Computed values

WTiCS (No. 187), Br on the S site (next to 6 W), 1 in 8
functional: PBEsol
substitution energy: 1.84 eV

Sn₂Mg₄SiGeN₈ (No. 1)
functional: PBEsol
theoretical density: 4.531 g/cm³
average nearest-neighbor distance: 1.928 Å
lattice parameter along the a axis: 5.284 Å
b: 5.621 Å
unit-cell parameter c: 6.754 Å
average distance from Ge to its 4 nearest neighbors: 1.890 Å

WTaCN (No. 25), Se on the C site, 1 in 8
functional: r2SCAN
remark: doubtful: it includes the strain energy of another functional's geometry
substitution energy: 3.96 eV

VMoS₂Se₂ (No. 187), neutral antisite Mo on the vanadium sublattice, 24-atom cell, from the pure elements
functional: r2SCAN
remark: doubtful: it includes the strain energy of another functional's geometry
formation energy E_f: 0.51 eV

NiBr2 (R-3m)
functional: PBE+D3(BJ)
volume: 23.1 Å³ per atom
measured: volume = 24.21 Å³/atom (diffraction)

Nb₃HfS₈, 2D sheet
functional: PET-MAD-S 1.6 (machine-learned potential)
highest Γ-point phonon frequency of the simulation cell: 366.8 cm^-1

Mo₂SeTe₃ (No. 156), neutral Te monovacancy (site 1 of 3), 24-atom cell
functional: r2SCAN+rVV10
remark: doubtful
total magnetic moment per cell: 0.125 μB
largest atomic spin magnetic moment: 0.057 μB

indium(II) telluride-I, (101) facet, 11.1 Å film
functional: PBE
surface energy: 0.29 J m-2

orthorhombic tungsten hemicarbide, (001) facet, 7.8 Å film
functional: AM05
electronic density of states near the Fermi level (within about 0.2 eV): 0.615 states/eV per atom

lithium calcium aluminium fluoride (LiCaAlF₆) (No. 149), (112̄0) facet, 10.0 Å film
functional: PBEsol
surface energy: 0.74 J m-2

SnAgLi₂ (No. 225), neutral antisite Li on the Sn sublattice, 32-atom cell, from the pure elements
functional: PET-OMat-S (machine-learned potential)
formation energy E_f: 0.40 eV

Ti₄CN₃ (No. 221), F on the C site, 1 in 4
functional: PBEsol
electronic density of states near the Fermi level (within about 0.4 eV): 0.407 states/eV per atom

CuPt-ordered GaAlAs₂, (112̄0) facet, 8.0 Å film
functional: PBEsol
average nearest-neighbor distance: 2.445 Å
separation of the film's two opposite outermost atomic planes: 6.556 Å
shortest interatomic contact: 2.430 Å

B33 NiZr, (110) facet, 9.4 Å film
functional: PW91
electronic density of states near the Fermi level (within about 0.2 eV): 0.818 states/eV per atom

Ga₄P₂AsSb (No. 82), neutral antisite Sb on the P sublattice (site 2 of 2), 32-atom cell, from the pure elements
functional: PBEsol
formation energy E_f: 0.78 eV

Zn₃Cd₂S₅ (No. 160), (112̄0) facet, 7.8 Å film
functional: PBEsol
VBM depth below vacuum: 6.14 eV

NbMoS₄ (No. 187), neutral antisite Nb on the Mo sublattice, under -1.2% of biaxial strain in the (0001) plane, 24-atom cell
functional: PBE
remark: doubtful
electronic density of states near the Fermi level (within about 0.4 eV): 0.489 states/eV per atom

3C-carborundum (No. 216), (110) facet, 12.3 Å film, hydrogen-capped
functional: PBEsol
CBM depth below vacuum: 3.38 eV

SnGeO₄ (No. 65), (010) facet, 16.4 Å film
functional: HSE06@PBE
CBM depth below vacuum: 6.22 eV

Ni₃IrSi₄ (No. 6), neutral antisite Si on the Ir sublattice, 32-atom cell
functional: PBE
remark: doubtful: the result may have an error that comes from the set-up or the analysis
average nearest-neighbor outward relaxation at the defect site: 0.005 Å

NbTaLiNaO₆ (No. 146)
functional: r2SCAN
hole effective mass (harmonic mean over directions): 2.825 m_0
mixing enthalpy with respect to R3 Li₂TaNbO₆ and R3 Na₂TaNbO₆: 17.55 meV per atom

Fe₂Li₂CS (No. 99), N on the C site, 1 in 4
functional: PBEsol
substitution energy: -0.88 eV

SrHfCO (R3m), (11-20) surface, 5.2 Å film
functional: HSE06@PBE
VBM depth below vacuum: 3.20 eV

Mo₃WS₃Se₅ (No. 156), N on the S site (site 3 of 3), 16.7% N
functional: LDA
calculated E_LUMO − E_HOMO: 0.000 eV

Y₂TeO₆ (No. 148), (101̄1) facet, 19.5 Å film
functional: PBEsol
CBM depth below vacuum: 3.15 eV

AlGa₃N₄ (No. 8), (010) facet, 4.7 Å film
functional: LDA
remark: doubtful: it includes the strain energy of another functional's geometry
surface energy: 2.25 J m-2

InGa₂SbBi₂ (No. 156), Pb on the Ga site (next to 4 Bi), 1 in 8
functional: PBEsol
substitution energy: 0.56 eV

Mo₂TaN₃ (No. 25), neutral antisite Mo on the Ta sublattice, 24-atom cell, from the pure elements
functional: rev-vdW-DF2
remark: doubtful: it includes the strain energy of another functional's geometry
formation energy E_f: 1.67 eV

orthorhombic platinum monosilicide (No. 62), (100) facet, 13.9 Å film
functional: MACE-MPA-0 (machine-learned potential)
surface energy: 1.45 J m-2

SnCdZnO₄ (No. 26)
functional: r2SCAN
volume: 11.9 Å³ per atom

Ni₅PtFeMn (No. 25), Cu on the Pt site (next to 4 Mn, 6 Ni and 2 Pt), 1 in 4
functional: PBE
electronic density of states near the Fermi level (within about 0.4 eV): 0.778 states/eV per atom
spin polarization ratio near the Fermi energy: -30.13 %
total magnetic moment per cell: 39.3 μB
largest atomic spin magnetic moment: 3.371 μB

In2AlSb2As (P3m1), (11-20) surface, 6.6 Å film
functional: SevenNet-0 (machine-learned potential)
surface energy: 0.37 J m-2